Calculated properties

We ran r²SCAN+rVV10 on C5H7Br3N2 (P21/c) and found that its formation energy is -0.12 eV per atom.

When Ac₃NpN₄ (Pmn2₁) is calculated with r2SCAN meta-GGA, the formation energy is -1.35 eV per atom.

We ran r²SCAN+rVV10 on K2S2 (P63/mmc) and found that its formation energy is -1.11 eV per atom. In the lab, K2S2 (P-62m) shows a formation enthalpy of -432 kJ/mol (powder, 298.15 K, National Bureau of Standards selected value from evaluated thermochemical measurements).

We ran r2SCAN meta-GGA on V₄Cr₂Ge₃C₃ (C2/c) and found that its formation energy is -0.36 eV per atom.

When YCu₈Zn₄ (I4/mmm) is calculated with r2SCAN meta-GGA, the formation energy is -0.14 eV per atom.

We ran r2SCAN meta-GGA on Ca₂NiIn₂ (C2/m) and found that its formation energy is -0.41 eV per atom.

We ran r2SCAN meta-GGA on Zr₂TaGa₂ (P4/mbm) and found that its formation energy is -0.53 eV per atom.

We ran r²SCAN+U on Li₂UPuBr₈ (P2/m) and found that its formation energy is -1.79 eV per atom.

We ran r2SCAN meta-GGA on SrAg₂Sn₂ (I4/mmm) and found that its formation energy is -0.38 eV per atom.

When Fe₄Ni₅ (I4/mmm) is calculated with r2SCAN meta-GGA, the formation energy is -0.08 eV per atom.

We ran r²SCAN+rVV10 on C₇H₆OS (P1̄) and found that its formation energy is -0.11 eV per atom.

When SrNiF4 (Cmc21) is calculated with r²SCAN+U, the formation energy is -3.27 eV per atom.